Calculated properties

r2SCAN+rVV10 gives L12 Pt3Sn (No. 221) a formation energy of -0.41 eV/atom. Measurements on it find a formation enthalpy of -200.8 kJ/mol (298 K, direct calorimetry). r2SCAN+D4 predicts that orthorhombic SiTe (No. 69) has a formation energy of 0.04 eV/atom. r2SCAN predicts that tetragonal Ba2Zr2O5 (No. 123) has a formation energy of -3.23 eV/atom. r2SCAN predicts that monoclinic Ni5P (No. 12) has a formation energy of -0.23 eV/atom. r2SCAN predicts that Li7CuMg48Sc8O64 (I4/mmm) has a formation energy of -3.01 eV/atom. HSE06+D3 gives La2S3 (Pnma) a formation energy of -2.55 eV/atom. Experiment gives it a formation enthalpy of -1184.1 kJ/mol (rhomb, 298 K). r2SCAN+rVV10 predicts that monoclinic PdSnSe2 (No. 12) has a formation energy of -0.29 eV/atom. r2SCAN+U gives monoclinic Ti3V5O16 (No. 8) a formation energy of -2.65 eV/atom. r2SCAN+U predicts that triclinic Ca8AlCr7F40 (No. 2) has a formation energy of -3.62 eV/atom. r2SCAN predicts that monoclinic HfTa3C4 (No. 13) has a formation energy of -0.81 eV/atom. r2SCAN predicts that CoTaTe3 (P21/m) has a formation energy of -0.31 eV/atom. r2SCAN+rVV10 predicts that rhombohedral HgIn4P4S (No. 160) has a formation energy of -0.34 eV/atom. r2SCAN predicts that B2 YAg has a formation energy of -0.32 eV/atom. When it is measured, the formation enthalpy is -53.6 kJ/mol, or -0.278 eV/atom. r2SCAN+rVV10 predicts that orthorhombic Li3AlGeO5 (No. 33) has a formation energy of -2.50 eV/atom. r2SCAN+U gives Mn24BrF47 (P1) a formation energy of -2.91 eV/atom. r2SCAN+rVV10 predicts that WC-type ZrS has a formation energy of -1.91 eV/atom.